Q: What does HSE give for La4Al6O15 (C2/c)?
A: The mean atomic volume is 14 Å³ per atom.

Task: estimate the r²SCAN result for Sc2MgC (P4/nmm).
Answer: G-modulus 49 GPa and Young's modulus (Y) 118 GPa

Task: estimate the RPBE result for NiIn3(0001) (P-3m1) (non-spin-polarized).
Answer: surface energy per unit area 0.5 J/m²

Task: estimate the HSE06 with spin-orbit coupling result for Cs2Sn2O3 (I2_13).
Answer: calculated band gap Eg 2.1 eV

Task: estimate the HSE result for Cs2Cu2ThS4 (Pbam).
Answer: E_form -1.3 eV atom⁻¹

Q: What does r2SCAN with spin-orbit coupling give for HgF2·H2O (P2_1/c)?
A: The valence-band-edge spin splitting calculated with r²SCAN is 0.000 meV, the VBM k-linear spin-splitting strength (r2SCAN+SOC) is 0.00 eV Å, the Rashba-like share of the spin pattern at the top of the valence band (r2SCAN meta-GGA) is 0.00 %, the conduction-band-edge spin splitting calculated with r²SCAN is 0.000 meV and the CBM k-linear spin-splitting strength (r2SCAN+SOC) is 0.00 eV Å.

Q: What does r2SCAN+U give for Mg7FeSi4O16 (P-1)?
A: The mean atomic volume is 10 Å³ per atom.

Task: estimate the HSE result for NaPb3SnV3O12 (P-3).
Answer: net magnetic moment μ 0.0 μB/atom

Task: estimate the HSE result for Mg10Sb2Te7 (R-3m).
Answer: calculated smallest direct band-gap energy Eg,dir 1.91 eV and calculated band gap including spin-orbit coupling 0.70 eV

Q: What does r2SCAN+rVV10 give for Y2MgTe4 (Pnma)?
A: The net magnetic moment μ is 0.0 μB/atom.

Task: estimate the HSE06+D3 result for AuI (P3_221).
Answer: calculated smallest direct band-gap energy Eg,dir 2.77 eV, calculated band gap including spin-orbit coupling 2.24 eV, crystal density 8.71 g cm⁻³ and E_hull (compound itself excluded from the hull) 52 meV/atom
In experiments on AuI (tetragonal, P42/ncm), the density is 8.25 g/cm³.

Q: What does r2SCAN, with faces that a learned potential relaxed and DFT didn't give for Fe4AlSb2 (I4/mcm)?
A: The 5 nm particle formation energy from slabs optimized with a machine learning potential rather than DFT is 0.298 eV atom⁻¹.

Task: estimate the r2SCAN+rVV10 result for LiZnGeVN4 (I-4).
Answer: G-modulus 75 GPa and Young's modulus (Y) 193 GPa

Q: What does r²SCAN give for Ca2Eu(BO3)2(10-1) (C2/c)?
A: The surface energy per unit area is 0.7 J/m².

Q: What does r²SCAN give for AlAsO4 (I4_1md)?
A: The mean atomic volume is 9 Å³ per atom.
In experiments on AlAsO4 (P3121), the volume is 13.68 Å³/atom (diffraction).

Q: What does r2SCAN+rVV10 give for PdO2 (C2/m)?
A: The net magnetic moment μ is 0.0 μB/atom.

Q: What does r²SCAN give for HgTi2OTe2 (P4/mmm)?
A: The calculated band gap Eg is 0.0 eV.

Q: What does r2SCAN+rVV10 give for VS2 (P-62c)?
A: The site magnetic moment (max.) is 0.92 μ_B, the magnetization is 0.00 T and the energy change from FM to the most stable non-FM ordering is -2 meV per magnetic atom.

Q: What does r²SCAN give for Na3CuTa3NbO12(10-17) (R3) (remark: may be polar)?
A: The surface energy per unit area is 1.1 J/m².

Q: What does r²SCAN give for SnO2 (Pbcn)?
A: The crystal density is 6.95 g cm⁻³, the E_hull (compound itself excluded from the hull) is 11 meV/atom and the cohesive energy of the solid is 4.84 eV atom⁻¹.
As measured, SnO2 (tetragonal, P42/mnm) has a density of 6950 kg/m³, or 6.95 g/cm³ (293 K) and a cohesive energy of 1370 kJ/mol, or 4.733 eV per atom (atomization energy at 0 K).

Task: estimate the r²SCAN result for CsPd2Rh2O8(130) (P4_2/m).
Answer: surface energy per unit area 1.1 J/m²

Task: estimate the PET-MAD corrected by r2SCAN+U, by classical dynamics result for SrBi2O4 (C2/m).
Answer: activation energy for O diffusion with 2% O vacancies from MD with a DFT-corrected potential 1.18 eV and log₁₀ of the 1200 K O ionic conductivity σ (O vacancy fraction 2%, may be an upper limit) -0.27 log₁₀ of S/cm

Q: What does r²SCAN give for Be3Ge2SiAs6 (Fdd2)?
A: The E_form is -0.3 eV atom⁻¹.

Q: What does r²SCAN give for SrCa2SbBO3 (P6_3/mmc)?
A: The E_form is -2.6 eV atom⁻¹.